Computed values

A substitutional Cl impurity at the S site (site 2 of 3) in ordered MgPb2S1.5Se1.5 (P1, #1) (sublattice concentration 1/6) was studied in r2SCAN, where its calculated widest DOS gap near the Fermi level E_F equals 0.868 eV and its calculated E_gap (HOMO-LUMO) equals 0.000 eV.
A neutral vacancy on the Al sublattice in AlNaSe2 (C2/m, #12) (32 atoms per supercell) was studied in PBEsol, where its calculated widest DOS gap near the Fermi level E_F equals 1.313 eV and its calculated E_gap (HOMO-LUMO) equals 0.336 eV.
Within r2SCAN, a substitutional Ta impurity at the Ti site in LN-type TiZnO3 (sublattice concentration 1/14) is found to have a calculated widest DOS gap near the Fermi level E_F of 3.185 eV and a calculated E_gap (HOMO-LUMO) of 0.000 eV. As measured, undoped TiZnO3 (R-3) has a band gap of 3.1 eV.
orthorhombic GaLaO3 was studied in PBE0, where its calculated widest DOS gap near the Fermi level E_F equals 6.194 eV and its calculated E_gap (HOMO-LUMO) equals 6.194 eV. When it is measured, the band gap is 4.4 eV (orthorhombic perovskite).
PdPb2Cl6 (P21/c, #14) was studied in GW (G0W0 from PBE), where its calculated widest DOS gap near the Fermi level E_F equals 2.969 eV and its calculated E_gap (HOMO-LUMO) equals 2.969 eV.
Within HSE06, a substitutional P impurity at the S site (site 4 of 7) in Ga4SnS7 (Pc, #7) (sublattice concentration 1/14) is found to have a calculated widest DOS gap near the Fermi level E_F of 2.790 eV and a calculated E_gap (HOMO-LUMO) of 0.000 eV. In the lab, undoped Ga4SnS7 (Pc) shows a band gap of 3.1 eV.
Within HSE06, a neutral Hf interstitial in Hf3ZrO8 (P-42m) (24-atom cell) is found to have a calculated widest DOS gap near the Fermi level E_F of 3.114 eV and a calculated E_gap (HOMO-LUMO) of 1.816 eV.
Within HSE06, a neutral interstitial F atom in HfSnGe2O7 (C2, #5) (33 atoms per supercell) is found to have a calculated widest DOS gap near the Fermi level E_F of 2.103 eV, a calculated E_gap (HOMO-LUMO) of 1.316 eV, a net spin magnetization integrated over the cell of 1 Bohr magnetons and a largest local magnetic moment (spin contribution) of 0.233 Bohr magnetons.
AlSBr (C2/m) was studied in DD-RSH-CAM, where its calculated widest DOS gap near the Fermi level E_F equals 5.527 eV and its calculated E_gap (HOMO-LUMO) equals 5.527 eV.
A substitutional Hg impurity at the Ga site (site 1 of 6) in ordered GaTe0.5S0.5 (Cm, #8) (sublattice concentration 1/18) was studied in r2SCAN+rVV10, where its calculated widest DOS gap near the Fermi level E_F equals 1.204 eV and its calculated E_gap (HOMO-LUMO) equals 0.000 eV.
A substitutional Zn impurity at the Al site in AlYO3 (Pnma, #62) (sublattice concentration 1/8) was studied in HISS, where its calculated widest DOS gap near the Fermi level E_F equals 6.854 eV, its calculated E_gap (HOMO-LUMO) equals 1.327 eV, its net spin magnetization integrated over the cell equals 1 Bohr magnetons and its largest local magnetic moment (spin contribution) equals 0.201 Bohr magnetons.
Within HSE06, a substitutional In impurity at the Al site in AlBa3N3 (P63/m, #176) (sublattice concentration 1/6) is found to have a calculated widest DOS gap near the Fermi level E_F of 1.111 eV and a calculated E_gap (HOMO-LUMO) of 1.111 eV.
A substitutional Al impurity at the In site in FeInB2O6 (R-3, #148) (sublattice concentration 1/4) was studied in HISS (remark: not the ground state), where its calculated widest DOS gap near the Fermi level E_F equals 4.483 eV, its calculated E_gap (HOMO-LUMO) equals 4.483 eV, its net spin magnetization integrated over the cell equals 20 Bohr magnetons and its largest local magnetic moment (spin contribution) equals 4.327 Bohr magnetons.
Within PBEsol, a neutral Bi-on-La antisite in BiLaRb2Se4 (P2/m, #10) (32 atoms per supercell) is found to have a calculated widest DOS gap near the Fermi level E_F of 1.661 eV and a calculated E_gap (HOMO-LUMO) of 1.661 eV.
Within optB86b-vdW, a substitutional Sb impurity at the Hg site (site 3 of 3) in ordered Mg0.125Cd0.5Hg0.375S (P3m1, #156) (sublattice concentration 1/9) (remark: doubtful: the moment doesn't fit the electron count, so bands are partly filled on this k-mesh) is found to have a calculated widest DOS gap near the Fermi level E_F of 0.684 eV and a calculated E_gap (HOMO-LUMO) of 0.000 eV.
A neutral vacancy on the S sublattice in a sheet of MnS2 (36 atoms per supercell) was studied in HISS, where its calculated widest DOS gap near the Fermi level E_F equals 0.546 eV, its calculated E_gap (HOMO-LUMO) equals 0.000 eV, its net spin magnetization integrated over the cell equals 38 Bohr magnetons and its largest local magnetic moment (spin contribution) equals 3.878 Bohr magnetons.
Within HSE06, P substituting for O (site 6 of 8) in V3GaO8 (P1) (1 in 24) (remark: doubtful: the cells may differ in a second way, such as a distortion that only some of them made, so their differences needn't come from the stated change) is found to have a calculated widest DOS gap near the Fermi level E_F of 1.141 eV, a calculated E_gap (HOMO-LUMO) of 1.141 eV and a largest local magnetic moment (spin contribution) of 1.457 Bohr magnetons.
Within HSE06, ordered Ge0.75Si0.25 (R3m, #160) is found to have a calculated widest DOS gap near the Fermi level E_F of 1.147 eV and a calculated E_gap (HOMO-LUMO) of 1.147 eV.
InNaK2As2 (C2/c, #15) was studied in GW (G0W0 from r2SCAN), where its calculated widest DOS gap near the Fermi level E_F equals 1.385 eV and its calculated E_gap (HOMO-LUMO) equals 1.385 eV.
A substitutional N impurity at the O site in MnZrSr2O6 (Fm-3m, #225) (sublattice concentration 1/24) was studied in HSE06 (remark: not the ground state; doubtful), where its calculated widest DOS gap near the Fermi level E_F equals 1.552 eV, its calculated E_gap (HOMO-LUMO) equals 1.552 eV, its net spin magnetization integrated over the cell equals 11 Bohr magnetons and its largest local magnetic moment (spin contribution) equals 2.888 Bohr magnetons.
A substitutional Mo impurity at the Nb site (6-fold site) in Dion–Jacobson phase Nb3Sr2CsO10 (sublattice concentration 1/6) was studied in RS-DDH, where its calculated widest DOS gap near the Fermi level E_F equals 1.078 eV and its calculated E_gap (HOMO-LUMO) equals 0.000 eV.
NaIn2GaI4 (P2/m) was studied in GW (G0W0 from r2SCAN), where its calculated widest DOS gap near the Fermi level E_F equals 2.186 eV and its calculated E_gap (HOMO-LUMO) equals 2.186 eV.
A substitutional vanadium impurity at the Te site in TeO3 (P6322, #182) (sublattice concentration 1/12) was studied in mBEEF, where its calculated widest DOS gap near the Fermi level E_F equals 0.793 eV and its calculated E_gap (HOMO-LUMO) equals 0.000 eV. Measurements on undoped TeO3 (VF3-type rhombohedral (phase I, beta-TeO3), R-3c) find a band gap of 3.25 eV (powder).
A substitutional Li impurity at the Hg site in zinc-blende HgSe (25% Li-doped) was studied in HSE06, where its calculated widest DOS gap near the Fermi level E_F equals 0.987 eV and its calculated E_gap (HOMO-LUMO) equals 0.000 eV. In the lab, undoped HgSe (F-43m) shows a band gap of 0.0 eV (zero-gap material).